First-principles data

formula & symmetry & case & method & result & expt. \\
\hline
SnGeS4 & - & isolated sheet, +2% in-plane uniaxial strain perpendicular to the shortest lattice vector & PBE & valence band maximum below the vacuum level 6.54 eV & - \\
δ-GaSe & - & - & HSE06@PBE & calculated Eg^dir 1.515 eV & GaSe (P63mc): band gap = 2.3 eV (film, 3 layers, 77 K, scanning tunnelling spectroscopy) \\
Gd2SeP & No. 166 & - & PBEsol & volume per atom 23.3 Å³/atom & - \\
TaNbO4 & No. 65 & pressurized to 5 GPa & PBE & N(E) within ~0.2 eV of EF 0.463 states/eV per atom & - \\
TiF & P63mc & at 10 GPa & r2SCAN & magnetic moment 0.46 μ_B/atom & - \\
SrZrO3 & No. 221 & in the unit cell of SrRuO3 & HSE06 & calculated bandgap energy 5.18 eV & - \\
Rh & Fm-3m & - & r2SCAN & bulk modulus 283 GPa & bulk modulus = 267 GPa (fcc, 300 K) \\
MoFeB & No. 69 & - & PBE & a 4.546 Å; lattice parameter b 7.486 Å; c-axis length 7.654 Å; ρ 8.293 g/cm^3; mean nearest-neighbour distance 2.275 Å & - \\